GGA-PBE run on HfTiNbN3 (I4mm), +1% uniaxial strain along [110], other dimensions held finished: density of states N(E) averaged over approximately EF ± 0.2 eV = 0.387 states/eV per atom
GGA-PBEsol run on ordered W0.5Mo0.5O3 (Pmm2), biaxially strained by -1.5% in the (001) plane finished: lattice parameter along the a axis = 3.713 Å, unit-cell parameter b = 7.386 Å, length of lattice vector c = 4.004 Å, calculated density = 5.682 g/cm3, average nearest-neighbour interatomic distance = 1.805 Å, smallest first-neighbour distance of tungsten = 1.758 Å
DFT-LDA run on ScIn2B3N6 (P31m) (remark: doubtful: it includes the strain energy of another functional's geometry) finished: heat of formation = -0.5 eV per atom
SevenNet-l3i5 (machine-learned potential) run on tetragonal SrHfO3 (I4/mcm) finished: average volume per atom = 14 Å^3/atom
GGA-PBEsol run on TiWGe (P-62m), at 3 GPa finished: density of states N(E) averaged over approximately EF ± 0.2 eV = 0.877 states/eV per atom
GGA-PBEsol run on Fe2Ta (Fd-3m), using the ZrFe2 cell parameters finished: calculated bandgap energy = 0.0 eV; vs experiment: unstrained Fe2Ta (P63/mmc): band gap 0 eV (metallic, no gap)
PET-OMAD-S (machine-learned potential) run on Sn3TeSe3S2 (R3) finished: softest optical mode frequency at q = 0 (negative if unstable) = 58.75 cm⁻¹
GGA-PBEsol run on Ta3HfO8 (R-3), under an applied pressure of 3 GPa finished: relative volume change = -1.084 %
GGA-PBEsol run on GaIn2Sb3 (P3m1) finished: density of states N(E) averaged over approximately EF ± 0.2 eV = 0.045 states/eV per atom
GGA-PBEsol run on Co4Ni5V (P4/mmm) finished: density of states N(E) averaged over approximately EF ± 0.2 eV = 1.390 states/eV per atom, spin polarization P close to the Fermi level = -69.97 %, max. atomic spin moment ms = 1.736 Bohr magnetons
GGA-PBEsol run on ordered Hf0.25Zr0.75O2 (Amm2), biaxially strained by -3% in the (001) plane finished: lattice parameter along the a axis = 3.471 Å, unit-cell parameter b = 6.940 Å, length of lattice vector c = 10.49 Å, calculated density = 7.625 g/cm3, average nearest-neighbour interatomic distance = 2.041 Å, smallest first-neighbour distance of oxygen = 2.030 Å
optB86b-vdW run on In3Se2S, free-standing 2D crystal, in-plane strain: +1.5%, biaxial (remark: doubtful) finished: ionization potential (IP) = 6.2 eV
GGA-PBEsol run on PdPt3Si4 (Pm), biaxially strained by -1% in the (010) plane finished: lattice parameter along the a axis = 5.519 Å, unit-cell parameter b = 3.613 Å, length of lattice vector c = 5.898 Å, calculated density = 11.35 g/cm3, average nearest-neighbour interatomic distance = 2.418 Å, smallest first-neighbour distance of palladium = 2.418 Å
PBEsol+D3(BJ) run on Na2BiSbO4 (C2), C2 order with 100% unlike pairs (remark: doubtful: it relaxed to a cell whose proportions differ from the given one's by over 8%) finished: average volume per atom = 14 Å^3/atom
rSCAN run on ScSbSeTe2, free-standing 2D crystal (remark: doubtful) finished: conduction band minimum below the vacuum level = 3.5 eV
GGA-PBEsol run on TiSn3O8 (Fmm2), at 3 GPa finished: lattice parameter along the a axis = 6.234 Å, unit-cell parameter b = 14.78 Å, length of lattice vector c = 13.85 Å, calculated density = 2.769 g/cm3, average nearest-neighbour interatomic distance = 1.853 Å, avg. NN distance at the Ti site (4 neighbors) = 1.776 Å
DFT-LDA run on ScInSTe2, free-standing 2D crystal, in-plane strain: -1%, biaxial (remark: doubtful) finished: ionization potential (IP) = 4.9 eV
PET-OMat-S (machine-learned potential) run on TiTaNb2N4 (P4/mmm) finished: K0 = 292 GPa
rev-vdW-DF2 run on ordered MoS0.25Te1.75 (Cm), biaxially strained by +1% in the (001) plane finished: strain-induced change in total energy = 1.212 meV per atom, average in-plane stress (tensile positive) = 0.868 GPa
MACE-MPA-0 (machine-learned potential) run on InBi2ScO6 (R-3) finished: softest optical mode frequency at q = 0 (negative if unstable) = 82.77 cm⁻¹
PBE0@PBE run on SnGe2SiO8 (Pmmm), -1.5% biaxial strain in the (001) plane finished: calculated bandgap energy = 4.3 eV
DFT-LDA run on RuFe (Fd-3m) (remark: not the ground state; doubtful) finished: energy relative to the R-3m ordering = 6.162 meV per atom
GGA-PBEsol run on ZrGeSi2O8 (I-4) finished: heat of formation = -2.6 eV per atom
PET-MAD-S 1.6 (machine-learned potential) run on Pb2CGe (Pmn21) finished: K0 = 56 GPa
SCAN run on beta-silicon nitride, +2.4% strain applied along the [0001] axis finished: calculated bandgap energy = 4.3 eV; vs experiment: unstrained Si3N4 (amorphous): band gap 5.0 eV (298 K)
GFN1-xTB (tight binding) run on GeSi3 (R3m), -1.2% uniaxial strain along [0001] finished: conduction-band effective mass = 0.34 m_e
PET-MAD-S 1.6 (machine-learned potential) run on Hg3S2Se (I-4m2) finished: heat of formation = -0.2 eV per atom
HSE06@PBE run on Na6AsPO8 (P23) finished: calculated direct band gap = 5.259 eV
GGA-PBEsol run on CeOTe (F-43m) finished: softest optical mode frequency at q = 0 (negative if unstable) = -129.7 cm⁻¹
GW (G0W0 from PBE) run on orthorhombic silicon disulfide finished: calculated direct band gap = 5.008 eV
GGA-PBE run on LaNi3In2 (P-62m) finished: max. atomic spin moment ms = 0.000 Bohr magnetons
r²SCAN run on Ti2HfSiO8 (Pm), +3% strain applied along the [010] axis finished: lattice parameter along the a axis = 4.506 Å, unit-cell parameter b = 3.052 Å, length of lattice vector c = 9.060 Å, calculated density = 5.736 g/cm3, average nearest-neighbour interatomic distance = 1.898 Å, smallest first-neighbour distance of silicon = 1.723 Å